Q: What does diffusion Monte Carlo on cohesion (with LDA's fixed nodes) give for ZrNBr in R-3m?
A: The DMC cohesive energy is 5.99 eV per atom.

Task: estimate the r2SCAN meta-GGA result for GdHS in P$\bar{6}$m2, hexagonal.
Answer: D$_{calc}$ 6.71 g/cm^3 and cohesive energy 4.84 eV per atom

Q: What does r2SCAN meta-GGA give for Cu$_{6}$GdO$_{8}$I in Fm$\bar{3}$m, cubic?
A: The average binding energy of interstitial Li is 2.64 eV per atom, the ΔV/V$_{0}$ on Li insertion is 5.7 %, the average Li intercalation voltage is 2.64 V, the lithium atoms accommodated per host formula unit is 1 and the ΔE vs. competing phases (Li-filled host) is 11 meV per atom.

Task: estimate the r2SCAN meta-GGA result for CdOsCs$_{2}$H$_{6}$ in Fm$\bar{3}$m, cubic.
Answer: maximum local moment m$_{max}$ 0.79 μ_B, net magnetization 0.00 T, magnitude of the spin polarisation P at the Fermi energy 0.0 % and energy by which FM order is favored over the best competing order -82 meV per magnetic atom

Experiment gives GeO2 (P42/mnm) a volume of 9.23 Å³/atom (diffraction).
Task: estimate the r²SCAN+rVV10 result for germania in P$\bar{3}$m1, trigonal.
Answer: atomic volume 11 A^3/atom

Task: estimate the r2SCAN meta-GGA result for GaTaFe$_{2}$ in Fm$\bar{3}$m, cubic (spin-unpolarized).
Answer: atomic volume 13 A^3/atom

Q: What does GGA-PBE give for Ir$_{2}$CaGe$_{2}$ in I4/mmm, tetragonal?
A: The D$_{calc}$ is 10.31 g/cm^3, the formation energy ΔE$_{cp}$ relative to the most competing phases is -88 meV per atom, the cohesive energy is 5.46 eV per atom and the density of states at the Fermi energy is 0.27 per eV per atom.

Q: What does PBE+U give for Mn$_{6}$CaO$_{10}$ in C2, monoclinic?
A: The net spin moment is 0.9 μB per atom.

Q: What does r2SCAN meta-GGA give for CdRbAs in P6$_{3}$/mmc, hexagonal?
A: The electronic dielectric permittivity ε$_{el}$ (r2SCAN meta-GGA) is 11.83.

Task: estimate the HSE06 hybrid DFT result for ScTlF$_{4}$ in C2/c, monoclinic.
Answer: theoretical smallest direct gap 5.49 eV

Task: estimate the r²SCANh result for tetragonal STO in I4/mcm, tetragonal.
Answer: net spin moment 0.0 μB per atom

Task: estimate the r2SCAN meta-GGA result for CsRu2P2 in I4/mmm.
Answer: D$_{calc}$ 5.74 g/cm^3, cohesive energy 4.75 eV per atom and density of states at the Fermi energy 0.45 per eV per atom

Q: What does r2SCAN meta-GGA give for Rh4As3Te5 in R3?
A: The D$_{calc}$ is 8.53 g/cm^3, the formation energy ΔE$_{cp}$ relative to the most competing phases is 30 meV per atom, the cohesive energy is 3.98 eV per atom and the density of states at the Fermi energy is 0.44 per eV per atom.

Q: What does r2SCAN meta-GGA give for Tc$_{3}$FeO$_{12}$ in R$\bar{3}$c, rhombohedral?
A: The largest altermagnetic band splitting is 0.04 eV and the E(lowest non-altermagnetic order) − E(lowest altermagnetic order) is 1.8 meV per magnetic atom.

Task: estimate the r²SCAN+D4 result for chlorotrifluorosilane in R3m, rhombohedral.
Answer: atomic volume 20 A^3/atom

Q: What does r²SCAN+rVV10 give for TlFeO₂ in R3̄c?
A: The net spin moment is 0.0 μB per atom.

Q: What does G₀W₀@HSE06 give for cubic perovskite NiAgF$_{3}$ in Pm$\bar{3}$m, cubic (start: HSE06)?
A: The G0W0 quasiparticle band gap with an HSE06 starting point is 5.01 eV, the G0W0/HSE06 lowest spin-allowed direct bandgap is 5.06 eV, the CBM spin splitting ΔE$_{CBM}$ (G₀W₀/HSE06) is 0.00 eV and the splitting between majority- and minority-spin valence band edges in HSE06-based G0W0 is 0.00 eV.

Task: estimate the constrained RPA (on PBEsol's bands without spin) result for Cu$_{2}$VO$_{7}$P in Cm, monoclinic.
Answer: partially screened Coulomb interaction U of the frontier d bands (cRPA) 2.1 eV, correlation strength U/W of the frontier d bands from constrained RPA 2.17 and ratio of the intersite electron-transfer energy cost to the hopping-induced orbital broadening 2.51

Q: What does r2SCAN meta-GGA give for EuSiN₂ in P2₁/c?
A: The atomic volume is 13 A^3/atom.

Q: What does r2SCAN meta-GGA give for La4ZrSb5 in I4/m?
A: The formation energy from the elements is -1.3 eV per atom.

Task: estimate the r²SCAN+U result for MnLiCl$_{3}$ in R3c, rhombohedral.
Answer: D$_{calc}$ 2.73 g/cm^3 and formation energy ΔE$_{cp}$ relative to the most competing phases 16 meV per atom

Q: What does r2SCAN meta-GGA give for Mg$_{8}$Li$_{3}$Si$_{4}$ in Pm$\bar{3}$m, cubic?
A: The D$_{calc}$ is 1.97 g/cm^3, the formation energy ΔE$_{cp}$ relative to the most competing phases is 152 meV per atom, the cohesive energy is 2.53 eV per atom and the density of states at the Fermi energy is 0.43 per eV per atom.

Q: What does r2SCAN meta-GGA give for LiC in Immm, orthorhombic?
A: The net spin moment is 0.0 μB per atom.

As measured, Zn(OH)2 (β) has a formation enthalpy of -641.9 kJ/mol, or -1.331 eV/atom (298 K).
Task: estimate the r²SCAN+rVV10 result for zinc hydroxide in P2$_{1}$, monoclinic.
Answer: formation energy from the elements -1.3 eV per atom

Task: estimate the r2SCAN meta-GGA result for YbNa$_{3}$F$_{6}$ in P2$_{1}$/c, monoclinic.
Answer: D$_{calc}$ 4.30 g/cm^3, formation energy ΔE$_{cp}$ relative to the most competing phases 43 meV per atom and cohesive energy 4.46 eV per atom

Task: estimate the r2SCAN meta-GGA result for Nb$_{2}$ScYN$_{4}$ in P$\bar{3}$m1, trigonal.
Answer: formation energy from the elements -1.7 eV per atom

Q: What does r2SCAN meta-GGA give for BeBaLi$_{2}$As$_{2}$ in C2/m, monoclinic?
A: The atomic volume is 23 A^3/atom.

Q: What does r²SCAN+rVV10 give for SnLiSbSe$_{3}$ in P3m1, trigonal?
A: The formation energy from the elements is -0.6 eV per atom.

Task: estimate the r2SCAN meta-GGA result for koutekite (Cu$_{5}$As$_{2}$).
Answer: formation energy from the elements 0.0 eV per atom

Q: What does PBEsol against the same mixture give for AgLi$_{2}$F$_{6}$ in P4$_{2}$/mnm, tetragonal (compare: mixture)?
A: The PBEsol decomposition energy ΔE$_{decomp}$ (compound minus competing-phase mixture) is 0.0 meV per atom.

Task: estimate the r2SCAN meta-GGA result for MgSiO$_{4}$H$_{2}$ in Pm, monoclinic.
Answer: electronic dielectric permittivity ε$_{el}$ (r2SCAN meta-GGA) 3.00

In experiments on ZnP2O6 (phase not stated), the formation enthalpy is -497.9 kcal/mol (single crystal, 298.15 K).
Q: What does r²SCAN+rVV10 give for zinc metaphosphate in Cc, monoclinic?
A: The formation energy from the elements is -2.2 eV per atom.